DFT results

triclinic bismuth niobate [P-1]
functional: PBEsol
cell volume per atom: 13.5 Å³/atom
measured: volume 13.55 Å³/atom (diffraction)

hexagonal platinum cobalt silicide PtCoSi [P63/mmc]
functional: SevenNet-l3i5 (machine-learned potential)
elastic stiffness constant C44: 60.51 GPa
VRH Poisson's ratio: 0.407
longitudinal wave velocity of the polycrystalline aggregate: 5.289 km s⁻¹
transverse acoustic velocity v_T in polycrystalline form: 2.094 km s⁻¹
Debye characteristic temperature from elastic data: 303.3 K

trigonal GeMo3C3Sn [P3m1], at a pressure of 20 GPa
functional: r2SCAN
density of electronic states g(E) within roughly 0.2 eV on either side of the Fermi level: 0.507 states/eV per atom

hexagonal molybdenum phosphide [P63/mmc], initial structure: NiAs type
functional: PBE
cell volume per atom: 14.5 Å³/atom
measured: MoP (P-6m2): volume 14.35 Å³/atom (diffraction)

Na3H6TaO7 [R3], +2.4% biaxial strain in the (0001) plane
functional: PBEsol
remark: doubtful
reciprocal of the direction-averaged inverse hole effective mass: 5.316 m0

tetragonal lead zirconium niobium oxide Pb2ZrNbO6 [P4/mmm], under uniaxial strain of +3% in the [001] direction
functional: PET-OMAD-S (machine-learned potential)
strain energy per atom: 9.423 meV per atom
uniaxial stress (+ tensile, − compressive): 6.984 GPa

orthorhombic Cd2BeSSe2 [Imm2]
functional: PBEsol
remark: doubtful: it includes the strain energy of another functional's geometry
ΔH_f: -0.63 eV per atom

hexagonal intermetallic Ag2Ga [P-62m], biaxially strained by +1% in the (0001) plane
functional: PBE
strain energy per atom: 1.554 meV per atom
mean in-plane stress (negative in compression): 1.509 GPa

LiTaO3 [R-3c], -1.5% uniaxial strain along [1-100]
functional: SevenNet-l3i5 (machine-learned potential)
remark: without LO-TO splitting
top zone-centre optical mode: 889 cm^-1

trigonal hafnium zirconium tin sulfide HfZrSnS6 [P3m1]
functional: r2SCAN
density of electronic states g(E) within roughly 0.2 eV on either side of the Fermi level: 0.360 states/eV per atom

cubic potassium lanthanum iodide K3LaI6 [Fm-3m]
functional: r2SCAN
remark: doubtful
electron band mass: 8.76 m0

orthorhombic V2GeO4F2 [Pnma]
functional: HSEsol
magnetic moment per atom: 0.44 μB/atom